Simulation summary

Within B1WC, half-Heusler LiZnAs in F-43m (at 1.5 GPa) is found to have a calculated E<sub>g</sub>^dir of 1.668 eV. Measurements on LiZnAs (F-43m) at ambient pressure find a band gap of 1.51 eV (300 K, optical absorption edge).

Cs<sub>3</sub>H<sub>2</sub>F in P-3m1 was studied in DFT (PBEsol), where its bulk modulus B equals 14 GPa.

Within AM05, Hf2NSe in R3m is found to have a D(E) averaged from about 0.2 eV below to about 0.2 eV above E<sub>F</sub> of 0.529 states/eV per atom and an average band velocity magnitude at E<sub>F</sub> of 5.032 10⁵ m/s.

Within optB88-vdW, WMo2 in P-1 is found to have a D(E) averaged from about 0.2 eV below to about 0.2 eV above E<sub>F</sub> of 0.598 states/eV per atom.

Within DFT (PBEsol), ScInGa2N4 in P2/m (+1% uniaxial strain along [001]) is found to have an E<sub>strain</sub> of 0.846 meV per atom and a σ<sub>uniaxial</sub> (tensile > 0) of 2.813 GPa.

platinum boride (PtB) in P4/nmm was studied in hybrid DFT (HSE06) (remark: doubtful: the k-mesh, or the interpolation on it, may be too coarse), where its average band velocity magnitude at E<sub>F</sub> equals 5.025 10⁵ m/s.

Al<sub>2</sub>Ga<sub>2</sub>N<sub>3</sub>P in Cm was studied in DFT (PBEsol), where its D(E) averaged from about 0.2 eV below to about 0.2 eV above E<sub>F</sub> equals 0.040 states/eV per atom, its VRH shear modulus G equals 75.20 GPa, its isotropic Young's modulus in the Voigt–Reuss–Hill (VRH) scheme equals 192.1 GPa, its Voigt-Reuss-Hill Poisson ratio ν<sub>VRH</sub> equals 0.277, its Vickers hardness H<sub>V</sub> from an empirical formula equals 11.35 GPa and its polycrystalline P-wave velocity equals 7.587 km s⁻¹.

Within PET-OMat-S (machine-learned potential), intermetallic Ni<sub>7</sub>Al in I4/mmm (+1.5% equibiaxial strain in (100)) is found to have a volume per atom of 11 Å³/atom.